First-principles data

ScCu4Zn (F-43m, #216)
functional: r²SCAN
density of states within about 0.2 eV of the Fermi energy: 0.465 states/eV per atom

ordered W0.25Mo0.75Ru (P-6m2, #187)
functional: MACE-MPA-0 (machine-learned potential)
elastic stiffness c44: 71.40 GPa
νH: 0.362
polycrystalline longitudinal elastic wave velocity vl: 5.646 km/s
vt (polycrystal): 2.627 km/s
θD^el: 357.7 K

Ni7Zn (Fm-3m, #225)
functional: GGA-PBEsol
calculated bandgap energy: 0.00 eV

InBPSb (R3m, #160)
functional: PBEsol on HSE06 bands + spin-orbit coupling
mean mobility of electrons over crystal directions at 300 K: 320.3 cm²/(V s)
ab-plane electron mobility μe at T = 300 K: 302.7 cm²/(V s)
electron mobility along the c axis at 300 K: 355.6 cm²/(V s)
electron mobility along the stress direction at 300 K: 355.6 cm²/(V s)
average electron mobility perpendicular to the stress at 300 K: 302.7 cm²/(V s)
hole mobility at 300 K averaged over x, y and z: 1102 cm²/(V s)

NiS2 (P-3m1, #164)
functional: rVV10
V/N: 16.2 Å³ per atom
expt.: NiS2 (Pa-3): volume 15.33 Å³/atom (diffraction)

CaHOBr (P6_3mc, #186), using the SrHOBr cell parameters
functional: r²SCAN
average distance from each atom to its closest neighbor: 1.859 angstrom
average of the 3 shortest interatomic distances from the Ca site: 2.485 angstrom

BeO (F-43m, #216)
functional: r²SCAN
vt (polycrystal): 7.345 km/s
θD^el: 1271 K
expt.: BeO (P63mc): transverse speed of sound 7059 m/s (ceramic, 99.5% pure, density 2.86 g/cm3, goniometric acoustic velocity), Debye temperature 1173 K

AuOCl (P-1, #2)
functional: rVV10
density of states within about 0.2 eV of the Fermi energy: 0.262 states/eV per atom

Cu2Au2Ag (C2/c, #15), +0.75% biaxial strain parallel to (001)
functional: EAM (force field)
elastic strain energy: 1.104 meV atom⁻¹
average in-plane stress (σxx + σyy)/2 (tensile > 0): 1.532 GPa

ordered PbSi1.5Ge2.5 (R3m, #160)
functional: PET-OMat-S (machine-learned potential)
remark: without LO-TO splitting
top zone-centre optical mode: 363 cm-1

Li2CaThTe4 (P2/m, #10)
functional: r²SCAN+SOC
V/N: 30.5 Å³ per atom

C2HgN2S2 (C2/m, #12), external pressure of 2 GPa
functional: HSE06+D3
calculated bandgap energy: 3.44 eV

Ti2Nb2N3 (I4/mmm, #139)
functional: vdW-DF-cx
calculated bandgap energy: 0.00 eV

hexagonal delafossite YCuO2, uniaxial strain ∥ [0001]: +0.8%
functional: r²SCAN+D3(BJ)-ATM
V/N: 15.2 Å³ per atom

FeCN2 (R-3m), on the lattice of MnCN2
functional: r²SCAN
average distance from each atom to its closest neighbor: 1.484 angstrom
average of the 6 shortest interatomic distances from the Fe site: 2.236 angstrom

GaScAl2N4 (Cm)
functional: PET-OMAD-S (machine-learned potential)
V/N: 9.3 Å³ per atom